DFT results

tetragonal Zn5Cu4 [I4/mmm], at p = 16 GPa by GGA-PBEsol (remark: without LO-TO splitting) => top zone-centre optical mode 248 cm-1
trigonal BaLa2Se3 [P-3m1] by PET-MAD-S 1.6 (machine-learned potential) (remark: without LO-TO splitting) => top zone-centre optical mode 170 cm-1
cubic MgZrIrIn [F-43m], uniaxial [110] strain of -1.5% by GGA-PBEsol (remark: without LO-TO splitting) => top zone-centre optical mode 299 cm-1
Pb3Si5Ge8 [R3m] by r²SCAN (remark: without LO-TO splitting) => top zone-centre optical mode 387 cm-1
MgGeP2O8 [C2/m], +2% uniaxial strain along [001] by r2SCAN+D3(BJ) (remark: without LO-TO splitting) => top zone-centre optical mode 1252 cm-1
rhombohedral Cd2Zn2S3Te [R3m] by r²SCAN (remark: without LO-TO splitting) => top zone-centre optical mode 331 cm-1
monoclinic TiAl7 [P2/m] by GGA-PBEsol (remark: without LO-TO splitting) => top zone-centre optical mode 346 cm-1
hexagonal hydrogen [P6_3/mmc], at p = 1 GPa by LDA (remark: without LO-TO splitting) => top zone-centre optical mode 4155 cm-1
tetragonal Ca2SrHf2O7 [I4/mmm] by r²SCAN (remark: without LO-TO splitting) => top zone-centre optical mode 761 cm-1
hexagonal germanium carbide [P-6m2], -1% (0001) biaxial strain by GGA-PBEsol (remark: without LO-TO splitting) => top zone-centre optical mode 936 cm-1
orthorhombic Ca2MgPAs [Cmc2_1], under biaxial strain of +2.4% in the (010) plane, other dimensions fixed by r²SCAN (remark: without LO-TO splitting) => top zone-centre optical mode 327 cm-1
cubic ZrV3C4 [Pm-3m] by GGA-PBEsol (remark: without LO-TO splitting) => top zone-centre optical mode 805 cm-1
CsRhF6 [R-3] by r²SCAN (remark: without LO-TO splitting) => top zone-centre optical mode 640 cm-1
rhombohedral SnGe3S2Se2 [R3m] by GGA-PBEsol (remark: without LO-TO splitting) => top zone-centre optical mode 249 cm-1
RuPd5 [P-62m] by HSE (remark: without LO-TO splitting) => top zone-centre optical mode 203 cm-1
tetragonal BaGaInS4 [P4/nbm] by SevenNet-0 (machine-learned potential) (remark: without LO-TO splitting) => top zone-centre optical mode 339 cm-1
trigonal strontium metatantalate [P-31m] by GGA-PBEsol (remark: without LO-TO splitting) => top zone-centre optical mode 753 cm-1
ZnSnAs2 [P-4m2] by r²SCAN (remark: without LO-TO splitting) => top zone-centre optical mode 234 cm-1
hexagonal CaAgP [P6_3/mmc] by HSE (remark: without LO-TO splitting) => top zone-centre optical mode 264 cm-1
ceria (CeO2) [Fm-3m], -1.5% uniaxial strain along [001] by r²SCAN (remark: without LO-TO splitting) => top zone-centre optical mode 459 cm-1; vs observed: unstrained CeO2 (cubic fluorite, Fm-3m): highest zone-centre phonon 464 cm⁻¹ (ceramic, 300 K, Raman scattering)
orthorhombic YNi4Ge [Cmmm] by HSE (remark: without LO-TO splitting) => top zone-centre optical mode 312 cm-1
trigonal HfZrSe3Te [P3m1], uniaxial [1-100] strain of -1.5% by r2SCAN+D3(BJ) (remark: without LO-TO splitting) => top zone-centre optical mode 256 cm-1
ScInAl2N4 [P2/m] by GGA-PBEsol (remark: without LO-TO splitting) => top zone-centre optical mode 661 cm-1
tetragonal AuAlS2 [I-42d] by WC (remark: without LO-TO splitting) => top zone-centre optical mode 439 cm-1
tetragonal MgPt2In [I4/mmm], -1.5% (001) biaxial strain by r²SCAN (remark: without LO-TO splitting) => top zone-centre optical mode 296 cm-1
LaCo2Sn2B [P4/mmm], on the lattice of LaCo2Ga2B by GGA-PBEsol (remark: without LO-TO splitting) => top zone-centre optical mode 540 cm-1
ZnO [F-43m] by PBEsol0 (remark: without LO-TO splitting) => top zone-centre optical mode 407 cm-1; vs observed: ZnO (P63mc): highest zone-centre phonon 552 cm⁻¹ (the silent B1 mode, at 10 K, by inelastic neutron scattering, on a single crystal)
tetragonal Ag2MnSnSe4 [I-42m], lattice parameters set to Ag2CdSnSe4 values by SevenNet-l3i5 (machine-learned potential) (remark: without LO-TO splitting) => top zone-centre optical mode 193 cm-1
3R-indium monoselenide, uniaxial [1-100] strain of -3% by HSE06+D3 (remark: without LO-TO splitting) => top zone-centre optical mode 235 cm-1; vs observed: unstrained InSe (gamma (layered), R3m): highest zone-centre phonon 227 cm⁻¹ (Raman)
tetragonal Li2CaZnSb2 [P-4m2] by GGA-PBEsol (remark: without LO-TO splitting) => top zone-centre optical mode 350 cm-1
tetragonal Ta3Ni [P4/mmm] by HSE (remark: without LO-TO splitting) => top zone-centre optical mode 191 cm-1
tetragonal Cs2ZnF5 [P4/mmm] by LDA (remark: without LO-TO splitting) => top zone-centre optical mode 464 cm-1